DFT results

Compound & Space group & Case & Theory & Result & expt. \\
\hline
monoclinic Fe$_3$Ni$_3$C$_2$ & No. 5 & uniaxial [001] strain of -3% & PBEsol & unit-cell parameter a 7.885 Å; length of lattice vector b 4.623 Å; lattice parameter c 4.176 Å; mass density 8.019 g/cm3; average nearest-neighbour interatomic distance 1.875 Å; shortest Fe–X distance (X in the first shell) 1.875 Å & - \\
A-type La$_2$O$_3$ & - & -3% biaxial strain parallel to (0001) & PET-OMat-S+D3(BJ) (machine-learned potential) & average volume per atom 15.9 Å³ per atom & unstrained La2O3 (Ia-3): volume = 18.62 Å³/atom (diffraction) \\
As$_4$Se$_3$S$_3$ & - & sheet, uniaxial strain of +2% parallel to the shortest primitive vector & GLLB-SC & electron band mass 0.99 mₑ & - \\
triclinic H$_{12}$CuSnN$_2$O$_6$ & No. 2 & +1.5% biaxial strain parallel to (100) & rev-vdW-DF2 & max. atomic spin moment m$_s$ 0.574 μ_B; strain energy per atom 0.549 meV per atom; average in-plane stress (tensile positive) 1.235 GPa & - \\
trigonal W$_2$MoS$_9$ & No. 164 & - & PET-MAD-S 1.6 (machine-learned potential) & average volume per atom 25.3 Å³ per atom & - \\
tetragonal SnSi$_2$ & No. 119 & -2.25% biaxial strain parallel to (001) & PBE & calculated E$_{gap}$ 0.22 eV & - \\
tetragonal perovskite BaTiO$_3$ & - & uniaxial [100] strain of +0.5% & PBE & electron band mass 0.66 mₑ & unstrained BaTiO3 (P4mm): electron mass = 6.5 m_e \\
monoclinic FeGeSiO$_6$ & No. 3 & - & PBEsol & magnetization M 0.44 Bohr magnetons per atom & - \\
layered LiCoO2 & R-3m & +3% biaxial strain in the (0001) plane & vdW-DF2 & strain energy per atom 17.17 meV per atom; average in-plane stress (tensile positive) 9.940 GPa & - \\
HfNbO6Pb2 & No. 99 & at a pressure of 10 GPa & SevenNet-0 (machine-learned potential) & average volume per atom 13.4 Å³ per atom & - \\
SnPt2Se6 & - & sheet & PBEsol & formation energy per atom -0.37 eV atom⁻¹ & - \\
hexagonal K$_5$AgS$_3$ & No. 189 & +3% equibiaxial strain in (0001), other strain components zero & LDA & strain energy per atom 11.37 meV per atom; average in-plane stress (tensile positive) 1.871 GPa & - \\